{"formula": "ZrGe2", "sg": "Fddd", "xc": "PBEsol", "atomic volume [Å^3/atom]": 18, "lab value": "ZrGe2 (Cmcm): volume = 17.78 Å³/atom (diffraction)"}
{"formula": "LaIrPdSb2", "sg": "P4/nmm", "xc": "PBEsol", "atomic volume [Å^3/atom]": 22}
{"formula": "Hf2NiCu3AlGa", "sg": "P3m1", "case": "2 + 2 superlattice", "xc": "PBEsol", "atomic volume [Å^3/atom]": 15}
{"formula": "TaSeS", "sg": "R-3m", "case": "2 + 2 superlattice", "xc": "r2SCAN+D3(BJ)", "atomic volume [Å^3/atom]": 21}
{"formula": "TaTi", "sg": "P4/nmm", "case": "2 + 2 superlattice", "xc": "EAM (force field)", "atomic volume [Å^3/atom]": 18}
{"formula": "CaPd2GeSi", "sg": "I4mm", "xc": "HSE06", "atomic volume [Å^3/atom]": 18}
{"formula": "ZrTaSiGe3", "sg": "Pmm2", "case": "1 + 1 superlattice", "xc": "PET-MAD-S 1.6 (machine-learned potential)", "atomic volume [Å^3/atom]": 17}
{"formula": "MgZnC2N4", "sg": "R-3m", "case": "2 + 2 superlattice", "xc": "HSE06", "atomic volume [Å^3/atom]": 11}
{"formula": "NbZn2Tl", "sg": "P4/mmm", "xc": "r²SCAN", "atomic volume [Å^3/atom]": 17}
{"formula": "cubic CaTiO3", "xc": "vdW-DF-cx", "atomic volume [Å^3/atom]": 11, "lab value": "CaTiO3 (Pnma): volume = 11.18 Å³/atom (diffraction)"}
{"formula": "Ge2SnPbC2", "sg": "Imm2", "case": "1 + 1 superlattice", "xc": "PBEsol", "remark": "doubtful: the cells may differ in a second way, such as a distortion that only some of them made, so their differences needn't come from the stated change", "atomic volume [Å^3/atom]": 20}
{"formula": "SrLiBiTe3", "sg": "P21/m", "xc": "HSE06", "atomic volume [Å^3/atom]": 33}
{"formula": "Ag2SnAsS4", "sg": "P1", "xc": "PET-OMAD-S (machine-learned potential)", "atomic volume [Å^3/atom]": 19}
{"formula": "Ag2Cd2InGa", "sg": "Pm", "xc": "r²SCAN", "atomic volume [Å^3/atom]": 20}
{"formula": "PbZnSbF", "sg": "P4/nmm", "xc": "PBEsol", "atomic volume [Å^3/atom]": 21}
{"formula": "Mg3ZnSe2Te2", "sg": "Pmm2", "xc": "r²SCAN", "atomic volume [Å^3/atom]": 29}